{"formula": "stishovite (silica)", "sg": "P4₂/mnm, #136", "case": "P at the O position, +1% biaxial strain in the (001) plane, 1/16 doping", "xc": "GGA-PBE", "lattice constant a [Å]": 4.276, "lattice constant c [Å]": 2.787, "mean distance from the doped site to its 3 nearest neighbours [Å]": 2.049, "change in volume per atom [%]": 4.057}
{"formula": "Sn2SeS3", "sg": "P-3m1", "xc": "PBE+D3(BJ)", "lattice constant a [Å]": 7.421, "lattice constant c [Å]": 5.874, "density [g/cm³]": 4.891, "mean distance to the nearest neighbour [Å]": 2.612, "mean spacing of the layers [Å]": 5.874}
{"formula": "ordered In₁.₅Al₀.₅O₃", "sg": "R3, #146", "xc": "GGA-PBEsol", "lattice constant a [Å]": 5.337, "lattice constant c [Å]": 14.07}
{"formula": "Ga3AlS6", "sg": "R3", "case": "Pb substituting for Ga (site 2 of 3), 1 in 9", "xc": "r²SCAN", "lattice constant a [Å]": 6.191, "lattice constant c [Å]": 16.84, "mean distance from the doped site to its 6 nearest neighbours [Å]": 2.766, "change in volume per atom [%]": 3.982}
{"formula": "tetragonal WSi2", "sg": "I4/mmm", "xc": "GGA-PBEsol", "lattice constant a [Å]": 3.201, "lattice constant c [Å]": 7.815, "density [g/cm³]": 9.953, "mean distance to the nearest neighbour [Å]": 2.595, "shortest distance between two atoms [Å]": 2.589, "measured": "a = 3.212, c = 7.835 Å (MoSi2 type), density = 9.87 g/cm³ (tetragonal, theoretical density)"}
{"formula": "NbTaSe₅", "sg": "P2/m, #10", "xc": "GGA-PBEsol", "lattice constant a [Å]": 6.178, "lattice constant b [Å]": 3.952, "lattice constant c [Å]": 16.05, "density [g/cm³]": 5.665, "mean distance to the nearest neighbour [Å]": 2.427, "β of the conventional cell [°]": 90.06}
{"formula": "monoclinic ZrO2", "sg": "P21/c", "xc": "GGA-PBE", "lattice constant a [Å]": 5.191, "lattice constant b [Å]": 5.245, "lattice constant c [Å]": 5.379, "measured": "a = 5.147, b = 5.204, c = 5.313 Å (X-ray powder diffraction, on the paper's own axes)"}
{"formula": "Sn₂Si₃C₂Ge₃", "sg": "Cm, #8", "case": "Sb at the Sn position (4-fold site), 1 out of 6", "xc": "GGA-PBEsol", "lattice constant a [Å]": 6.481, "lattice constant b [Å]": 3.743, "lattice constant c [Å]": 15.85, "mean distance from the doped site to its nearest neighbour [Å]": 2.202, "change in volume per atom [%]": 0.647}
{"formula": "NiTi₃Si₄", "sg": "Pmc2₁, #26", "case": "Ta at the Ti position (site 3 of 3), Ta doping level: 8.33%", "xc": "GGA-PBE", "lattice constant a [Å]": 3.654, "lattice constant b [Å]": 9.623, "lattice constant c [Å]": 6.549, "mean distance from the doped site to its 7 nearest neighbours [Å]": 2.664, "change in volume per atom [%]": 0.172}
{"formula": "CuAu-type BiNa", "xc": "GGA-PBE", "lattice constant a [Å]": 3.454, "lattice constant c [Å]": 4.870, "density [g/cm³]": 6.629, "mean distance to the nearest neighbour [Å]": 3.449, "shortest distance between two atoms [Å]": 3.449, "measured": "a = 3.467, c = 4.82 Å (tetragonal), density = 6.65 g/cm³ (X-ray)"}
{"formula": "Bi2O2Se", "sg": "I4/mmm", "xc": "GGA-PBE", "lattice constant a [Å]": 3.927, "lattice constant c [Å]": 12.40, "density [g/cm³]": 9.186, "mean distance to the nearest neighbour [Å]": 2.538, "shortest distance between two atoms [Å]": 2.342, "measured": "a = 3.88, c = 12.16 Å (tetragonal layered)"}
{"formula": "ScInN2", "sg": "P4/mmm", "xc": "GGA-PBEsol", "lattice constant a [Å]": 3.214, "lattice constant c [Å]": 4.600, "density [g/cm³]": 6.564, "mean distance to the nearest neighbour [Å]": 2.272, "shortest distance between two atoms [Å]": 2.272}
{"formula": "SnGeSe4", "case": "sheet", "xc": "GGA-PBE", "lattice constant a [Å]": 3.753, "lattice constant b [Å]": 6.512, "mean distance to the nearest neighbour [Å]": 2.629, "height between the outermost atoms [Å]": 3.144, "mean distance from Ge to its 6 nearest neighbours [Å]": 2.617}
{"formula": "Bi2InSbTe6", "sg": "Pm", "xc": "PBE+D3(BJ)", "lattice constant a [Å]": 7.474, "lattice constant b [Å]": 4.337, "lattice constant c [Å]": 10.24, "density [g/cm³]": 7.308, "mean distance to the nearest neighbour [Å]": 3.014, "β of the conventional cell [°]": 103.5}
{"formula": "rutile (titanium dioxide)", "case": "with -1.2% equibiaxial strain applied parallel to (001)", "xc": "GGA-PBEsol", "lattice constant a [Å]": 4.539, "lattice constant c [Å]": 2.967, "measured": "unstrained TiO2 (rutile, P42/mnm): a = 4.58 Å"}
{"formula": "2H-WTe2", "sg": "P63/mmc", "xc": "rev-vdW-DF2", "lattice constant a [Å]": 3.540, "lattice constant c [Å]": 14.17, "density [g/cm³]": 9.480, "mean distance to the nearest neighbour [Å]": 2.734, "mean spacing of the layers [Å]": 7.085, "measured": "WTe2 (orthorhombic, Pmn21): density = 9.51 g/cm³"}